First-principles data

Formula & Symmetry & System & Method & Remark & Result & measured \\
\hline
Ge2 Se2 Sn1 Te1 & No. 156 & - & MACE-MPA-0 (machine-learned potential) & - & volume per atom 26.9 Å3/atom & - \\
Bi1 Na1 & - & film with its surfaces parallel to the (110) planes, about 12 Å thick ({100} on the underlying cubic axes), with Ag for the outermost Na & PBEsol & - & workfunction 4.49 eV & - \\
Pb1 S1 Se1 Sn1 & No. 160 & (11$\bar{2}$0) face, 4.2 Å film & HSE06 & - & calculated lowest direct bandgap 2.040 eV & - \\
hafnon (hafnium silicate) & - & (110) face, 11.7 Å film & HSE06@PBE & - & VBM depth below vacuum 9.18 eV & - \\
Mo1 N2 W1 & No. 194 & under +0.75% of biaxial strain in the (0001) plane (on the ordered crystal's own axes) & optB88-vdW & - & mean density of states in a window of roughly ±0.4 eV centred on E$_{F}$ 0.433 states/eV per atom & - \\
platinum diselenide & - & neutral Pt on the Se site in a sheet, 36-atom cell & PBEsol & - & thickness between the outermost atoms 2.668 Å; avg. 1NN radial relaxation around the defect (+ outward, − inward) 0.008 Å; maximum atomic displacement in the host lattice 0.036 Å & - \\
B1 magnesium sulfide & - & (001) face, 13.1 Å film & HSE06@PBE & - & EA 2.42 eV & - \\
C1 Se1 Te1 Ti2 & No. 63 & - & r2SCAN+rVV10 & doubtful: it includes the strain energy of another functional's geometry & excess enthalpy over a mechanical mixture of I4/mmm Ti$_{2}$CTe$_{2}$ and I4/mmm Ti$_{2}$CSe$_{2}$ 3.544 meV atom⁻¹ & - \\
Pb4Al2TaNbO12 & I4/mmm & neutral Al interstitial, 40-atom cell, from the pure elements & SevenNet-0 (machine-learned potential) & - & defect formation energy 1.29 eV & - \\
chalcopyrite copper gallium diselenide & - & (110) face, 13.8 Å film & PBEsol & - & E$_{surf}$ 0.43 J/m2 & - \\
orthorhombic vanadium pentoxide & No. 59 & neutral O monovacancy (3-fold site), 28-atom cell, V-rich & PBE+D3(BJ) & - & defect formation energy -1.01 eV & - \\
As3 Co8 P1 & No. 6 & - & PBEsol & - & volume per atom 11.1 Å3/atom & - \\
Al1 Au1 & No. 11 & (010) face, 3.5 Å film & PBE & doubtful & mean density of states in a window of roughly ±0.4 eV centred on E$_{F}$ 0.428 states/eV per atom & - \\
As1 K1 Zn1 & No. 194 & - & PBEsol & - & unit-cell parameter a 4.193 Å; unit-cell parameter c 10.11 Å & a = 4.23, c = 10.234 Å (diffraction) \\
Cr2 N5 Ti3 & No. 12 & - & optB86b-vdW & - & magnetization M 0.37 μB/atom & - \\
Ga3Al2P3As2 & Cm & Ge substituting for Al (next to 1 As and 3 P), 1 in 6 & r2SCAN & - & substitution energy 2.36 eV & - \\